When C10H8BiCl3N2 [P-1, triclinic] is calculated with r²SCAN+rVV10, the V/N is 13 Å³/atom. When it is measured, the volume is 13.24 Å³/atom (100 K, diffraction). We ran r2SCAN on ThRuH6 [R-3m] and found that its V/N is 9 Å³/atom. We ran r2SCAN on Hf2S3 [R-3] and found that its V/N is 20 Å³/atom. When K3NpPu2O9 [P-3m1] is calculated with r2SCAN, the V/N is 16 Å³/atom. When Bi2Rh [Pnnm, orthorhombic] is calculated with r²SCAN+rVV10, the V/N is 24 Å³/atom. In experiments on Bi2Rh (P21/c), the volume is 24.14 Å³/atom (diffraction). When Rh3DyB [Pm-3m, cubic] is calculated with r2SCAN, the V/N is 14 Å³/atom. Measurements on it find a volume of 14.48 Å³/atom (diffraction). When AuAg4Pt [P4/mmm, tetragonal] is calculated with r2SCAN, the V/N is 17 Å³/atom. We ran r2SCAN on RhNiMnGe [I-4m2, tetragonal] and found that its V/N is 13 Å³/atom.